Computed values

crystal  space group  method  remark  magnetic moment [μB/atom]  experiment
Ag2CuPS4  #31  DFT (r2SCAN)  -  0.00  -
scandium oxide (Sc5O2)  #15  DFT (LDA)  -  0.00  -
Nb-Ni-Rh compound Nb6NiRh  #200  DFT (r2SCAN)  -  0.00  -
Sr-Gd-Bi compound SrGdBi  #139  DFT (LDA)  the magnetic order is undecided  2.52  -
nickel oxide hydroxide  #8  r2SCANh  -  0.25  -
strontium nickel copper phosphide (Sr3Ni4Cu2P6)  #71  DFT (r2SCAN)  -  0.00  -
lanthanum thorium nitride (LaTh4N5)  #87  r2SCAN+rVV10  -  0.00  -
Mg-Au-Al compound Mg2AuAl  #63  DFT (r2SCAN)  -  0.00  -
Pd3Au5  Cmmm  DFT (r2SCAN)  -  0.00  -
scandium ruthenium germanide (Sc15RuGe32)  #8  DFT (r2SCAN)  -  0.00  -
PrOS  Cmce  DFT (r2SCAN)  4f moments left out  0.00  -
bismuth indium tungsten oxide (Bi12In3WO28)  #1  DFT (r2SCAN)  the magnetic order is undecided  0.02  -
In24As7PO56  #5  DFT (r2SCAN)  -  0.00  -
lanthanum manganese oxide (LaMn7O12)  #204  DFT (r2SCAN)  -  1.40  LaMn7O12 (C2/m): net moment 0.2 μB/atom (a remanent moment, at a low temperature, by magnetisation measurements, on a polycrystal)
Sc-Zr-Ag compound Sc31ZrAg32  #229  DFT-PBEsol  -  0.00  -
calcium nickel oxide (Ca2Ni3O8)  #12  r2SCAN+U  -  0.00  -
Ta-Au compound TaAu2  #71  DFT (r2SCAN)  -  0.00  -
gallium silicide (Ga6Si5)  #167  DFT (r2SCAN)  -  0.00  -
rubidium barium antimonide (RbBa2Sb5)  #36  r2SCAN+rVV10  -  0.00  -
Ca3Ga3N5  P-1  DFT-PBEsol  -  0.00  -
potassium bismuth tungstate  #15  hybrid DFT (HSE06)  -  0.00  -
Ti-Mo-In compound Ti47MoIn16  #8  DFT (r2SCAN)  -  0.04  -
CuNb2CS2  P3m1  DFT-PBEsol  -  0.00  -
SrMg(CO3)2  #167  DFT (r2SCAN)  -  0.00  -
barium hexafluorophosphate  #115  r2SCAN+rVV10  -  0.00  -
Na2WO4  Fd-3m  r2SCAN0  -  0.00  -
Rb5As2Br2  #64  r2SCAN+rVV10  -  0.00  -
Y5PdSe4  C2/m  DFT (r2SCAN)  -  0.00  -
Cu2MnGeSe4  #121  DFT (r2SCAN)  -  0.00  -
Cu2CdGeS4  I-42m  r2SCAN+rVV10  -  0.00  -
La4AuI5  C2/m  r2SCAN+rVV10  -  0.00  -
scandium nickel germanide (Sc2Ni3Ge5)  #36  DFT (r2SCAN)  -  0.00  -